r2SCAN+rVV10 run on CuAl2-type CuIn2 (remark: doubtful: it includes the strain energy of another functional's geometry) finished: formation energy from the elements = -0.03 eV per atom
PBEsol run on TiZrBiNaO6 (Cm) (remark: doubtful) finished: effective mass of electrons = 2.27 m₀
PET-MAD-S 1.6 (machine-learned potential) run on In6ZrBa (P4/mmm), -1% axial strain in the [001] direction finished: atomic volume = 26.0 Å³/atom
LDA run on SnCs2Br6 (Fm-3m), fixed Cs2SnCl6 cell finished: theoretical band gap = 0.57 eV
LDA run on CaSrF4 (Imma) finished: formation energy from the elements = -4.38 eV per atom
MACE-MPA-0 (machine-learned potential) run on ZrPbO2Se (P4/mmm) finished: modulus of rigidity (Hill average) = 45.28 GPa, VRH Young's modulus = 118.2 GPa, single-crystal elastic constant C11 = 244.2 GPa, single-crystal elastic constant C12 = 93.85 GPa, single-crystal elastic constant C13 = 35.21 GPa, single-crystal elastic constant C33 = 143.8 GPa
AM05 run on zincblende SiGe (F-43m) finished: atomic volume = 21.7 Å³/atom
PET-MAD-S 1.6 (machine-learned potential) run on fluorite TiO2 (Fm-3m) finished: atomic volume = 9.2 Å³/atom [experimental value: TiO2 (P42/mnm): volume 10.38 Å³/atom (diffraction)]
PBE run on CuInGeS4 (I-4), -1.2% biaxial strain in the (001) plane finished: effective mass of electrons = 0.20 m₀
GW (G₀W₀@PBE) run on Al2GaSb3 (P3m1) finished: theoretical direct band gap = 1.031 eV
PBEsol run on TiVCN (P4/mmm) finished: single-crystal elastic constant C13 = 135.2 GPa, single-crystal elastic constant C33 = 696.6 GPa, single-crystal elastic constant C44 = 196.5 GPa, Voigt-Reuss-Hill Poisson ratio ν_VRH = 0.222, polycrystalline P-wave velocity = 10.12 km s⁻¹, transverse elastic wave velocity in the polycrystal = 6.050 km s⁻¹
PET-MAD-S 1.6 (machine-learned potential) run on Nb4CP3 (P3m1) finished: single-crystal elastic constant C44 = 131.0 GPa, Voigt-Reuss-Hill Poisson ratio ν_VRH = 0.289, polycrystalline P-wave velocity = 6.878 km s⁻¹, transverse elastic wave velocity in the polycrystal = 3.746 km s⁻¹, Debye temperature derived from elastic moduli = 505.7 K
PBEsol run on HfSnSe4, sheet, +1% biaxial strain in its plane finished: energy difference ΔE with respect to the unstrained lattice = 1.819 meV/atom, mean normal membrane stress (tension positive) = 0.757 N/m
PBE run on AlZrB4 (Pmmm), biaxially strained by +1% in the (001) plane finished: distance from zirconium to the furthest atom in its first coordination sphere = 2.510 angstrom, out-of-plane strain normal to (001) = -0.414 %
r2SCAN run on Pd2ThH2 (P6/mmm) finished: formation energy from the elements = -0.56 eV per atom
LDA (VWN) run on Cr2MnPt3Ni2 (Cmmm) (remark: not the ground state) finished: theoretical band gap = 0.00 eV
r2SCAN run on TiSnBa2O6 (P4mm), relaxed from Pm finished: formation energy from the elements = -2.98 eV per atom
PBE run on Cd2AgRh (Fm-3m) finished: lowest optical phonon frequency at Γ (imaginary shown as negative) = 102.4 cm-1
PBE run on ScKO2 (R-3m), biaxially strained by -1.6% in the (0001) plane (remark: without LO-TO splitting) finished: highest Γ-point phonon frequency = 522 cm-1
rSCAN run on NdO2 (Fm-3m), under 4 GPa pressure finished: total magnetic moment per atom = 0.67 μB per atom
PBEsol run on Cu4CdMgSi2Se8 (Pm), biaxially strained by -1% in the (001) plane finished: orientationally averaged effective hole mass (harmonic average) = 0.298 m₀, energy difference ΔE with respect to the unstrained lattice = 1.541 meV/atom, mean in-plane stress σ∥ (positive = tensile) = -1.088 GPa
PET-OMat-S+D3(BJ) (machine-learned potential) run on beta-Ga2O3, -1% axial strain in the [010] direction finished: energy difference ΔE with respect to the unstrained lattice = 0.896 meV/atom, uniaxial normal stress (compression negative) = -2.692 GPa
PBEsol run on TaN (P-62m), +1% biaxial strain in the (0001) plane finished: out-of-plane strain normal to (0001) = -0.508 %
PBE run on AlGaAsSb (R3m) (remark: doubtful: the gap is so narrow that the bands may be inverted) finished: effective mass of electrons = 0.04 m₀
PBE+U run on CoMn2O5 (Amm2) finished: unit-cell parameter a = 9.745 angstrom, cell parameter along the b axis = 3.832 angstrom, lattice parameter c = 9.607 angstrom
MACE-MPA-0+D3(BJ) (machine-learned potential) run on TaAlO4 (C2/m) finished: formation energy from the elements = -3.13 eV per atom
PBEsol run on CrTiHfN3 (P3m1) finished: unit-cell parameter a = 3.064 angstrom, lattice parameter c = 7.173 angstrom, mass per unit volume = 9.124 g/cc, avg. NN distance rNN = 2.111 angstrom
PBEsol run on AlScTa2O8 (P2), +1% uniaxial strain along [001] finished: orientationally averaged effective hole mass (harmonic average) = 1.944 m₀, energy difference ΔE with respect to the unstrained lattice = 0.787 meV/atom, uniaxial normal stress (compression negative) = 2.569 GPa
PBEsol run on AlAgS2 (P3m1) finished: lowest optical phonon frequency at Γ (imaginary shown as negative) = 46.58 cm-1, mean clamped-ion dielectric constant = 8.032, static refractive index n(0) averaged over directions = 2.834 [experimental value: AlAgS2 (chalcopyrite, I-42d): refractive index 2.3]
LDA run on NbTiC2 (P4/mmm) finished: near-Fermi-level density of states (DOS, window half-width ≈ 0.2 eV) = 0.313 states/eV per atom, Fermi velocity averaged over the Fermi surface = 6.297 10⁵ m/s
PBEsol run on Mg6CoNi2 (P2), +2% biaxial strain in the (001) plane, other dimensions held finished: avg. NN distance rNN = 2.642 angstrom, minimum first-shell coordination distance d_min of Co = 2.576 angstrom, distance from cobalt to the furthest atom in its first coordination sphere = 2.696 angstrom
PBEsol run on Al4Co2MoW (Pmm2) (remark: not the ground state) finished: near-Fermi-level density of states (DOS, window half-width ≈ 0.2 eV) = 0.815 states/eV per atom, spin polarization ratio near the Fermi energy = 6.26 %, largest atomic spin magnetic moment = 0.772 μ_B